TlCr5Se8 in C2/m by r²SCAN -> net magnetic moment μ 1.07 μB/atom
spinel CdCr2Se4 in Fd-3m by PBE+U -> net magnetic moment μ 0.86 μB/atom [experiment: saturation moment per atom 0.803 μB (spinel)]
C14 Mn<sub>2</sub>Sc by rVV10 (remark: in its own antiferromagnetic order) -> net magnetic moment μ 0.00 μB/atom
NaO<sub>4</sub>V<sub>2</sub> in C2/c by PBE+U -> net magnetic moment μ 0.43 μB/atom
Ge<sub>2</sub>MnNa<sub>2</sub>Se<sub>6</sub> in I4/mcm by HSE (remark: in its own antiferromagnetic order) -> net magnetic moment μ 0.00 μB/atom
C40 Si<sub>2</sub>Ta by revTPSS -> net magnetic moment μ 0.00 μB/atom
1T-CrTe2 in P-3m1 by revTPSS -> net magnetic moment μ 0.83 μB/atom [experiment: saturation moment per atom 0.5667 μB]
CGeV<sub>2</sub> in P6<sub>3</sub>/mmc by PBE0 -> net magnetic moment μ 0.00 μB/atom
D022 Ni<sub>3</sub>V by MS2 -> net magnetic moment μ 0.00 μB/atom
L21 AlCu<sub>2</sub>Mn by HSE -> net magnetic moment μ 1.04 μB/atom [experiment: saturation moment per atom 1.03 μB (Heusler, 0 K)]
CeN in Fm-3m by AM05 -> net magnetic moment μ 0.00 μB/atom
Rh<sub>3</sub>Sc in Pm-3m by B3LYP -> net magnetic moment μ 0.00 μB/atom
La<sub>5</sub>Si<sub>3</sub> in I4/mcm by PBE0 -> net magnetic moment μ 0.00 μB/atom
hcp Sc in P63/mmc by r2SCAN0 -> net magnetic moment μ 0.75 μB/atom
Si<sub>2</sub>U in I4<sub>1</sub>/amd by GGA-PBEsol (remark: in its own antiferromagnetic order) -> net magnetic moment μ 0.00 μB/atom
Rh<sub>2</sub>Sm in Fd-3m by BLYP (remark: 4f moments left out) -> net magnetic moment μ 0.00 μB/atom [experiment: saturation moment per atom 0.11 μB (polycrystal, 2 K, vibrating sample magnetometry at 5 T)]
trirutile NiO<sub>6</sub>Ta<sub>2</sub> by LAK -> net magnetic moment μ 0.22 μB/atom
Br<sub>3</sub>Cr in R-3 by GGA-PBE -> net magnetic moment μ 0.75 μB/atom [experiment: saturation moment per atom 0.7725 μB (SQUID magnetometry)]
tetragonal Mn2B in I4/mcm by revPBE (remark: in its own antiferromagnetic order) -> net magnetic moment μ 0.00 μB/atom
BCo in Pnma by AM05 -> net magnetic moment μ 0.00 μB/atom
Cl<sub>2</sub>Cr in Pnnm by vdW-DF2 (remark: in its own antiferromagnetic order) -> net magnetic moment μ 0.00 μB/atom
trippkeite As<sub>2</sub>CuO<sub>4</sub> by B3LYP -> net magnetic moment μ 0.14 μB/atom [experiment: saturation moment per atom 0.15 μB (tetragonal trippkeite (schafarzikite type), 1.85 K, SQUID magnetization)]
Ge<sub>3</sub>Zr<sub>5</sub> in P6<sub>3</sub>/mcm by r2SCAN+D4 -> net magnetic moment μ 0.00 μB/atom
β-BFe by revTPSS -> net magnetic moment μ 0.59 μB/atom [experiment: saturation moment per atom 0.56 μB (BFe type, bulk magnetic measurements)]
tetragonal CsO2 in I4/mmm by r2SCAN+D3 (remark: in its own antiferromagnetic order) -> net magnetic moment μ 0.00 μB/atom
spinel Cr<sub>2</sub>Se<sub>4</sub>Zn by optB88-vdW -> net magnetic moment μ 0.86 μB/atom [experiment: saturation moment per atom 0.8571 μB (spinel, 2 K, magnetisation)]
zincochromite (Cr<sub>2</sub>O<sub>4</sub>Zn) by GGA-PBE (remark: in its own antiferromagnetic order) -> net magnetic moment μ 0.00 μB/atom
ThMn12-type Be<sub>12</sub>Ti by GGA-PBEsol -> net magnetic moment μ 0.00 μB/atom
Ba<sub>2</sub>Cl<sub>2</sub>Cu<sub>3</sub>O<sub>4</sub> in I4/mmm by HSE -> net magnetic moment μ 0.09 μB/atom
YNi2B2C in I4/mmm by PBE0 -> net magnetic moment μ 0.00 μB/atom
Heusler Ni<sub>2</sub>SnTi by BLYP -> net magnetic moment μ 0.00 μB/atom
L21 Cu<sub>2</sub>NiSn by r2SCANh -> net magnetic moment μ 0.08 μB/atom